At the MACE-MPA-0 (machine-learned potential) level, ScNiLa2O6 (P4/mmm) (remark: without LO-TO splitting) shows a highest zone-center phonon of 694 cm-1.
At the PET-OMat-S (machine-learned potential) level, GeInSbSe4 (I-4m2) (remark: without LO-TO splitting) shows a highest zone-center phonon of 183 cm-1.
According to r2SCAN meta-GGA, tetragonal caesium superoxide (remark: without LO-TO splitting) has a highest zone-center phonon of 1192 cm-1. When it is measured, the highest zone-centre phonon is 1134 cm⁻¹ (powder, 295 K, Raman).
According to GFN1-xTB (tight binding), SnW3S3Se5 (P3m1) (remark: doubtful: it relaxed to a cell whose proportions differ from the given one's by over 8%; without LO-TO splitting) has a highest zone-center phonon of 407 cm-1.
According to PET-OMat-S (machine-learned potential), Co3Ti3Ge2Si (P-6) (remark: without LO-TO splitting) has a highest zone-center phonon of 405 cm-1.
According to DFT-LDA, HgCdTe2 (P3m1) ((0001) plane strained biaxially by +1%) (remark: without LO-TO splitting) has a highest zone-center phonon of 148 cm-1.
At the SevenNet-l3i5+D3(BJ) (machine-learned potential) level, GaCaLiAs2 (P3m1) ((0001) plane strained biaxially by -1.2%) (remark: without LO-TO splitting) shows a highest zone-center phonon of 374 cm-1.
According to SevenNet-0 (machine-learned potential), SnCdF4 (R-3m) (remark: without LO-TO splitting) has a highest zone-center phonon of 291 cm-1.
According to revPBE+D3(BJ), LiBSe2 (P3m1) ((0001) plane strained biaxially by +3%) (remark: without LO-TO splitting) has a highest zone-center phonon of 766 cm-1.
At the PBEsol+D3(BJ) level, Cd2CaAs2 (P-3m1) (remark: without LO-TO splitting) shows a highest zone-center phonon of 200 cm-1.
At the MACE-MPA-0 (machine-learned potential) level, Al3NP2 (C222) (remark: without LO-TO splitting) shows a highest zone-center phonon of 532 cm-1.
At the PET-OMat-S (machine-learned potential) level, AlGa2In3N6 (P3m1) (remark: without LO-TO splitting) shows a highest zone-center phonon of 724 cm-1.
According to DFT-LDA, CdCl2 (cadmium dichloride) (R-3m) ((0001) plane strained biaxially by -0.75%) (remark: without LO-TO splitting) has a highest zone-center phonon of 235 cm-1.
According to DFT (PBE), Al2PSb (R3m) (strained +1.2% in shear between [1-100] and [11-20]) (remark: without LO-TO splitting) has a highest zone-center phonon of 405 cm-1.
According to Tersoff (force field), GeSi7 (P-43m) (-3.6% biaxial strain in the (001) plane) (remark: without LO-TO splitting) has a highest zone-center phonon of 555 cm-1.
According to PET-OMat-S (machine-learned potential), TiSiO4 (titanium orthosilicate) (Cmmm) ((010) plane strained biaxially by -2.25%) (remark: without LO-TO splitting) has a highest zone-center phonon of 875 cm-1.